| Crystal | Symmetry | Case | Theory | Result | expt. |
|---|---|---|---|---|---|
| Ti3Si | P42/n | - | r2SCAN meta-GGA | volume per atom 16.2 Å³/atom | - |
| Ca6P3Br2Cl | P31m | - | PBE+D3(BJ) | ΔEf -1.67 eV per atom | - |
| Sr2RuNbO6 | I4/m | +1.5% biaxial strain parallel to (001), zero out-of-plane strain | PBEsol+D3(BJ)-ATM | theoretical energy gap 0.00 eV | - |
| Ga2CS | P3m1 | - | PBE+D3 | directional harmonic mean hole mass ⟨1/mh*⟩⁻¹ 0.296 m₀ | - |
| chalcopyrite MgSiP2 | I-42d | +0.8% uniaxial strain along [001] | DFT (PBE) | theoretical energy gap 1.43 eV | unstrained MgSiP2 (chalcopyrite, I-42d): band gap = 2.34 eV (UV-vis-NIR transmittance) |
| Cs2ScInI6 | Fm-3m | - | PET-MAD-S 1.6 (machine-learned potential) | volume per atom 46.5 Å³/atom | - |
| SrZn2Sb2 | P-3m1 | - | revTPSS | density of states N(E) averaged over approximately EF ± 0.2 eV 0.034 states/eV per atom | - |
| Si2GeO6 | C222 | +3% biaxial strain in the (100) plane | rigid-ion Morse (force field) | E_strain 16.14 meV atom⁻¹; average in-plane stress (tensile positive) 5.801 GPa | - |
| SiSBr2 | C2/m | - | vdW-DF | density of states N(E) averaged over approximately EF ± 0.2 eV 0.382 states/eV per atom | - |
| CuIn2 | Fm-3m | - | DFT-LDA | volume per atom 19.5 Å³/atom | - |
| TiSnS3Se | P3m1 | - | DFT-LDA | lowest ω_opt(Γ) (< 0 if imaginary) 32.47 cm-1 | - |
| ruthenium tetraboride (RuB4) | Pnnm | - | DFT (PBEsol) | density of states N(E) averaged over approximately EF ± 0.2 eV 0.244 states/eV per atom | - |
| ordered Si0.5Ge0.5 | P21/m | - | r2SCAN meta-GGA | theoretical smallest direct gap 0.863 eV | - |
| HfTaNb2N4 | P2/m | - | DFT (PBEsol) | theoretical energy gap 0.00 eV | - |
| In2Sb2Se3Te3 | Imm2 | - | PET-MAD-S 1.6 (machine-learned potential) | ΔEf -0.20 eV per atom | - |
| EuPbHfTiO6 | F-43m | - | DFT (PBE) | volume per atom 13.2 Å³/atom | - |